Simulation summary

Task: estimate the HSE06 result for kalsilite (KAlSiO₄) [No. 173].
Answer: volume 14.6 Å³/atom
Measurements on it find a volume of 14.32 Å³/atom (diffraction).

Q: What does r2SCAN give for orthorhombic RbNaNiAs₂ [No. 63]?
A: The net magnetic moment is 0.00 μB/atom.

Task: estimate the PBE result for orthorhombic CsBaBr₂Cl [No. 62].
Answer: formation energy -2.18 eV/atom

Q: What does r²SCAN+D4 give for triclinic Cl₄O₃ [No. 2]?
A: The formation energy is 0.04 eV/atom.

Q: What does r²SCAN+U+rVV10 give for tetragonal Rb₂CrSnCl₆ [No. 87]?
A: The volume is 28.2 Å³/atom.

Q: What does r2SCAN give for tetragonal lanthanum oxychloride [No. 129]?
A: The density is 5.36 g/cm³, the energy above competing phases is -206 meV/atom and the cohesive energy is 6.20 eV/atom.
When it is measured, the density is 5.41 g/cm³.

Q: What does r²SCAN+rVV10 give for NaSiO(OH)3 [R3]?
A: The formation energy is -1.88 eV/atom.

Q: What does PBE give for Tl3GaCl5 [P321]?
A: The formation energy is -1.04 eV/atom.

Q: What does r2SCAN give for Gd3ONSe2 [C2/m]?
A: The largest atomic moment is 6.86 μB, the magnetisation is 0.00 T and the lead of parallel spins over the best other order is -6 meV per magnetic atom.

Q: What does DD-RSH-CAM give for tetragonal aluminum thiophosphate [No. 112]?
A: The computed band gap is 4.74 eV.

Q: What does r2SCAN give for orthorhombic Cu₂CdS₂ [No. 21]?
A: The density is 4.71 g/cm³, the energy above competing phases is 77 meV/atom and the cohesive energy is 3.33 eV/atom.

Task: estimate the r2SCAN result for WMo3Si8 [P4/mmm].
Answer: density 7.20 g/cm³, energy above competing phases 0 meV/atom, cohesive energy 5.62 eV/atom and states at Fermi level 0.07 per eV per atom

Task: estimate the r²SCAN+rVV10 result for trigonal barium hexafluorophosphate [No. 164].
Answer: net magnetic moment 0.00 μB/atom

Q: What does r2SCAN give for cubic AcPaO₄ [No. 227]?
A: The density is 9.71 g/cm³, the energy above competing phases is 33 meV/atom and the cohesive energy is 7.43 eV/atom.

Task: estimate the r2SCAN result for Mg4BeH4(BH4)6 [P-4].
Answer: volume 13.8 Å³/atom

Task: estimate the r2SCAN result for Sr2Pt2In [Cmmm].
Answer: formation energy -0.83 eV/atom

Q: What does HSE06 give for triclinic LiBe(SO₄)F [No. 2]?
A: The computed band gap is 8.51 eV.

Task: estimate the r²SCAN+rVV10 result for monoclinic RbFe₂Cl₂F₅ [No. 11].
Answer: largest atomic moment 3.91 μB, magnetisation 0.00 T and lead of parallel spins over the best other order -61 meV per magnetic atom

Q: What does r2SCAN give for tetragonal MgPd₂Ag [No. 139]?
A: The Young's modulus is 103 GPa.

Task: estimate the r2SCAN result for tetragonal SrCuGe₃ [No. 107].
Answer: volume 19.9 Å³/atom

Q: What does r²SCAN+rVV10 give for cubic MgAu₆Sb [No. 225]?
A: The bulk modulus is 129 GPa.

Q: What does r²SCAN+rVV10 give for tetragonal KLi₂BN₂ [No. 139]?
A: The volume is 11.5 Å³/atom.

Task: estimate the r²SCAN+rVV10 result for orthorhombic NbReO₄Cl₄ [No. 38].
Answer: exfoliation energy 11.3 meV/Å² and depth of a free layer's lowest empty level below the vacuum's 6.19 eV

Task: estimate the r²SCAN+rVV10 result for monoclinic Cd₂P₃I [No. 15].
Answer: formation energy -0.33 eV/atom